Computed values

Q: What does DFT-r2SCAN give for Dy5Pd2Tl (I4/mcm, tetragonal)?
A: The volume per atom is 25.5 A^3/atom.

Task: estimate the DFT-PBE result for CaAu (P2_1/m, monoclinic).
Answer: volume per atom 25.8 A^3/atom

Task: estimate the r2SCAN+rVV10 result for Ta7Mo2Sn (P4/nmm, tetragonal).
Answer: volume per atom 17.8 A^3/atom

Task: estimate the r2SCAN+rVV10 result for BiHgO2Cl (R-3m, rhombohedral).
Answer: volume per atom 20.3 A^3/atom

Q: What does r2SCAN+rVV10 give for CsMgPt5Bi2 (Amm2, orthorhombic)?
A: The volume per atom is 23.7 A^3/atom.

Q: What does DFT-r2SCAN give for K7AgSc8Cl16F16 (Fmm2, orthorhombic)?
A: The volume per atom is 22.1 A^3/atom.

Q: What does DFT-r2SCAN give for Ni6BC (Pmn21)?
A: The volume per atom is 9.1 A^3/atom.

Q: What does DFT-r2SCAN give for Pt4Al3Ge (R3, rhombohedral)?
A: The volume per atom is 14.8 A^3/atom.

Q: What does DFT-r2SCAN give for Mo2TcC3 (P-62m)?
A: The volume per atom is 10.2 A^3/atom.

Task: estimate the DFT-r2SCAN result for Ca3NdNi4 (R-3m).
Answer: volume per atom 24.7 A^3/atom

Task: estimate the DFT-r2SCAN result for NpP (Fm-3m).
Answer: volume per atom 23.9 A^3/atom

Q: What does DFT-r2SCAN give for Ir3ZnB2 (Pmmm, orthorhombic)?
A: The volume per atom is 11.8 A^3/atom.

Q: What does r2SCAN+D4 give for Hf2N2ICl (Pmmn, orthorhombic)?
A: The volume per atom is 21.8 A^3/atom.

Task: estimate the DFT-r2SCAN result for EuYAl4 (F-43m).
Answer: volume per atom 20.9 A^3/atom

Task: estimate the DFT-r2SCAN result for CdGa2O4 (Pnma).
Answer: volume per atom 10.2 A^3/atom

Q: What does rev-vdW-DF2 give for BaTeI (Immm, orthorhombic)?
A: The volume per atom is 43.8 A^3/atom.

Q: What does DFT-r2SCAN give for MnP-type VAs (Pnma, orthorhombic) (non-spin-polarized)?
A: The volume per atom is 15.2 A^3/atom.

Task: estimate the DFT-r2SCAN result for DyBi3O6 (R-3, rhombohedral).
Answer: volume per atom 17.3 A^3/atom

Q: What does DFT-r2SCAN give for LiLuO2 (R-3m, rhombohedral)?
A: The volume per atom is 11.6 A^3/atom.

Task: estimate the r2SCAN+rVV10 result for Mo2N3 (P-6m2, hexagonal).
Answer: volume per atom 9.7 A^3/atom

Q: What does DFT-r2SCAN give for Li2HfF6 (P-31m, trigonal)?
A: The volume per atom is 10.8 A^3/atom.
When Li2HfF6 (P-31m) is measured, the volume is 11.06 Å³/atom (293 K, diffraction).

Q: What does DFT-r2SCAN give for InBr (Fm-3m, cubic)?
A: The volume per atom is 36.4 A^3/atom.
Experimentally, InBr (Cmcm) has a volume of 32.67 Å³/atom (diffraction).

Task: estimate the DFT-r2SCAN result for Y3Si5 (P-62m).
Answer: volume per atom 19.9 A^3/atom

Task: estimate the DFT-r2SCAN result for ZnBe2O3 (Cc, monoclinic).
Answer: volume per atom 8.2 A^3/atom

Q: What does DFT-PBE give for UCr2Si2 (I4/mmm, tetragonal)?
A: The volume per atom is 16.0 A^3/atom.
Experiment gives it a volume of 16.09 Å³/atom (diffraction).

Task: estimate the DFT-r2SCAN result for ZrNiP (Pnma).
Answer: volume per atom 14.1 A^3/atom

Q: What does r2SCAN+rVV10 give for K2PdF4 (I4/mmm, tetragonal)?
A: The volume per atom is 17.6 A^3/atom.

Task: estimate the r2SCAN+rVV10 result for La2C2Te (P2_1/c, monoclinic).
Answer: volume per atom 23.9 A^3/atom

Q: What does r2SCAN+rVV10 give for Mg2InNbO6 (P-1, triclinic)?
A: The volume per atom is 11.6 A^3/atom.

Task: estimate the rev-vdW-DF2 result for PbO2 (P-3m1, trigonal).
Answer: volume per atom 14.9 A^3/atom
Experiment gives PbO2 (P42/mnm) a volume of 13.88 Å³/atom (diffraction).

Task: estimate the DFT-PBE result for Th2Pt2In (P4/mbm, tetragonal).
Answer: volume per atom 24.4 A^3/atom

Task: estimate the DFT-r2SCAN result for TlVO2(SeO3) (Pna2_1, orthorhombic).
Answer: volume per atom 15.3 A^3/atom